[HSE06] ZnCd5Se3Te3 (P3m1, #156): calculated energy band gap = 1.1 eV
[PBEsol] rock-salt scandium monoselenide, -4.5% equibiaxial strain in (111): calculated energy band gap = 0.0 eV
[rev-vdW-DF2] zirconium triselenide (ZrSe3) (Cmcm, #63), under 1 GPa: V/N = 24 A^3/atom [observed: ZrSe3 (P21/m) at ambient pressure: volume 23.74 Å³/atom (diffraction)]
[LDA] sodium aluminum hexafluoride (Na3AlF6) (I4/mmm, #139) (remark: doubtful): directionally averaged hole effective mass (harmonic mean) = 5.451 m_e